When H-LaBO3 (space group P21/m) is calculated with CHGNet 0.3.0 (machine-learned potential), the V/N is 13 Å3/atom. As measured, it has a volume of 12.86 Å³/atom (diffraction).

When the (001) facet of copper (film thickness 7.1 Å) is calculated with revPBE, the electron work function is 4.3 eV. In the lab, it shows a work function of 4.59 eV (fcc, single crystal, (001) face).

When YAlO3 (space group R-3c) is calculated with SCAN, the formation energy from the elements is -3.7 eV/atom. When YAlO3 (perovskite, Pnma) is measured, the formation enthalpy is -1813.4 kJ/mol (298 K).

When a sheet of VCl3 (space group R-3) (1 layer) is calculated with DFT-r2SCAN, the net spin moment is 0.5 μ_B/atom.

We ran rVV10 on ordered Sn0.2Ge0.8S0.2Te0.8 (space group R3m) and found that its formation energy from the elements is -0.2 eV/atom.

We ran DFT-PBEsol on the (001) facet of lutetium orthoniobate (space group P2/c) (film thickness 5.2 Å) and found that its E_vac − E_VBM is 7.3 eV.

When the (001) facet of AlSc2N3 (space group Immm) (film thickness 4.6 Å) is calculated with DFT-PBE, the electron work function is 3.2 eV.

We ran PBE+D3 on rock-salt carborundum (space group Fm-3m) and found that its DOS within ~0.2 eV of EF is 0.160 states/eV per atom and its average electron speed at the Fermi level is 5.221 10⁵ m/s.